First-principles data

## Ga₂Pb₂O₅ (space group No. 71)
SevenNet-l3i5 (machine-learned potential) results
volume per atom: 22 Å³ per atom

## Y4AuZn (space group P4/mmm)
SCAN results
volume per atom: 27 Å³ per atom

## AuNaC₂ (space group No. 123), (001) plane strained biaxially by +2%
HSE results
volume per atom: 19 Å³ per atom

## Sc2V2O7 (space group C2/m), spins ferromagnetic
GGA-PBEsol results
volume per atom: 13 Å³ per atom

## TaPt (space group Pm-3m)
GAM results
volume per atom: 17 Å³ per atom

## PtMnO₃ (space group No. 148)
GGA-PBEsol results
volume per atom: 11 Å³ per atom

## InNi₂La (space group No. 166)
r²SCAN results
volume per atom: 20 Å³ per atom

## melilite-type MgCa₂Si₂O₇
GGA-PBEsol results
volume per atom: 13 Å³ per atom
experiment: volume = 12.81 Å³/atom (297 K, diffraction)